Computed values

With HISS, we obtain for HfZrAu2 in Pmmm (remark: without LO-TO splitting) a top zone-centre optical mode of 181 cm-1.
Calculations on Ti<sub>2</sub>N<sub>2</sub>O in I4/mmm (using the Zr<sub>2</sub>N<sub>2</sub>O cell parameters) with HSE (remark: without LO-TO splitting) yield a top zone-centre optical mode of 497 cm-1.
Calculations on Sc3GaAlN5 in R3m with r²SCAN (remark: without LO-TO splitting) yield a top zone-centre optical mode of 780 cm-1.
With r²SCAN, we obtain for Mg<sub>2</sub>CdHgSe<sub>4</sub> in Pm (remark: without LO-TO splitting) a top zone-centre optical mode of 298 cm-1.
With GGA-PBEsol, we obtain for CsKAl2Pb2 in P4mm (on the lattice of CsKIn2Pb2) (remark: without LO-TO splitting) a top zone-centre optical mode of 225 cm-1.
Calculations on τ-MnAl in P4/mmm (ε<sub>biax</sub> = -1.6% in the (110) plane) with HSE (remark: doubtful; without LO-TO splitting) yield a top zone-centre optical mode of 275 cm-1.
With SevenNet-l3i5 (machine-learned potential), we obtain for TaNb<sub>5</sub>N<sub>6</sub> in R32 (remark: without LO-TO splitting) a top zone-centre optical mode of 663 cm-1.
With HSE, we obtain for Cs<sub>2</sub>K<sub>2</sub>ZnP<sub>2</sub> in R-3m (remark: without LO-TO splitting) a top zone-centre optical mode of 405 cm-1.
With r²SCAN, we obtain for Al<sub>3</sub>As<sub>2</sub>Sb in P3m1 (at p = 1 GPa) (remark: without LO-TO splitting) a top zone-centre optical mode of 387 cm-1.
With HSE, we obtain for Ta<sub>2</sub>GaC MAX phase (+2.4% [1-100] uniaxial strain, lateral dimensions fixed) (remark: without LO-TO splitting) a top zone-centre optical mode of 688 cm-1.
With SevenNet-0 (machine-learned potential), we obtain for CuAl2-type FeGe<sub>2</sub> (ε<sub>biax</sub> = +0.8% in the (110) plane) (remark: without LO-TO splitting) a top zone-centre optical mode of 174 cm-1.
With HSE, we obtain for TaCuZn<sub>2</sub> in P4mm (remark: without LO-TO splitting) a top zone-centre optical mode of 209 cm-1.
With r²SCAN, we obtain for Ba<sub>3</sub>P<sub>2</sub>S<sub>8</sub> in R-3m (remark: without LO-TO splitting) a top zone-centre optical mode of 570 cm-1.
With r²SCAN, we obtain for TlPS2Se2 in P1 (remark: without LO-TO splitting) a top zone-centre optical mode of 530 cm-1.
With MACE-MPA-0 (machine-learned potential), we obtain for CdSnP<sub>2</sub> chalcopyrite (under +3% shear between [110] and [001]) (remark: without LO-TO splitting) a top zone-centre optical mode of 315 cm-1.
With GGA-PBEsol, we obtain for Co<sub>3</sub>TlAl<sub>2</sub> in P4/mmm (remark: without LO-TO splitting) a top zone-centre optical mode of 392 cm-1.
Calculations on YCoAl<sub>2</sub> in Cmcm (uniaxial [100] strain of +0.5%) with PET-OMat-S (machine-learned potential) (remark: without LO-TO splitting) yield a top zone-centre optical mode of 336 cm-1.
With GGA-PBEsol, we obtain for RuCuO3 in Pmmm (remark: without LO-TO splitting) a top zone-centre optical mode of 948 cm-1.
Calculations on Au<sub>3</sub>Ag<sub>2</sub>In in P-6m2 with HSE (remark: without LO-TO splitting) yield a top zone-centre optical mode of 156 cm-1.
With N12, we obtain for chalcopyrite AgGaS<sub>2</sub> (uniaxial [001] strain of -1.5%) (remark: without LO-TO splitting) a top zone-centre optical mode of 360 cm-1. As measured, unstrained AgGaS2 (I-42d) has a highest zone-centre phonon of 368 cm⁻¹ (a transverse E mode).
Calculations on BiVO<sub>4</sub> in Pbcn with GGA-PBEsol (remark: without LO-TO splitting) yield a top zone-centre optical mode of 872 cm-1. Measurements on BiVO4 (C2/c) find a highest zone-centre phonon of 831 cm⁻¹ (295 K, Raman scattering).
With PET-OMat-S (machine-learned potential), we obtain for Y<sub>2</sub>TaNbSi<sub>2</sub> in P-4m2 (remark: without LO-TO splitting) a top zone-centre optical mode of 299 cm-1.
Calculations on Sc<sub>2</sub>Te<sub>3</sub> in R-3c with PET-MAD-S 1.6 (machine-learned potential) (remark: without LO-TO splitting) yield a top zone-centre optical mode of 261 cm-1.
With PET-MAD-S 1.6 (machine-learned potential), we obtain for CsAg<sub>5</sub>Bi<sub>2</sub> in P3m1 (remark: without LO-TO splitting) a top zone-centre optical mode of 148 cm-1.